DFT results

Within PBE, the (11-20) surface of CoNiSi4 (R-3m) (3.7 Å film) (remark: doubtful: it includes the strain energy of another functional's geometry) is found to have a surface energy of 1.43 J/m².
Measurements on bulk BiSI (Pnma) find a band gap of 1.59 eV. The (010) surface of demicheleite-(I) (bismuth sulfide iodide) (Pnma) (t_film = 4.2 Å) was studied in HSE06@PBE, where its calculated VBM–CBM gap equals 3.03 eV.
Within LDA, a nanosheet of Cl2ORu (Immm) (layer count 2) is found to have a WF of 5.93 eV.
When CrCl3 (C2/m) is measured, a = 5.959, b = 10.321, c = 6.114 Å (monoclinic layered, 298 K, single crystal diffraction, on the paper's own axes). When CrCl3 (hexagonal) is measured, the density is 2.87 g/cm³ (298 K). Within rev-vdW-DF2, chromium trichloride (C2/m) is found to have a lattice parameter a of 5.950 Å, a unit cell dimension b of 10.30 Å, a lattice constant c of 6.049 Å, a mass per unit volume of 2.994 g/cm3, a mean NN distance of 2.341 Å and a β (conventional cell) of 108.6 deg.
Se at the N position (next to 6 Ti) in Hf2N5Ti3 (Immm) (20% Se doping) was studied in r²SCAN, where its DOS near EF (about ±0.4 eV) equals 0.505 states/eV per atom.
Within r2SCAN+D3(BJ), a neutral Sb vacancy in NaCl-type lanthanum antimonide (32 atoms per supercell) is found to have a DOS near EF (about ±0.4 eV) of 0.291 states/eV per atom.
The (100) surface of Al3N2As (Imm2) (9.9 Å film) was studied in PBE+D3(BJ), where its ionization energy equals 5.07 eV.
Within PW91, a neutral Al vacancy (site 2 of 2) in GaAl3O6 (R-3) (40-atom cell) is found to have a total magnetization of the cell of 3 μ_B and a max. atomic spin moment ms of 0.305 μ_B.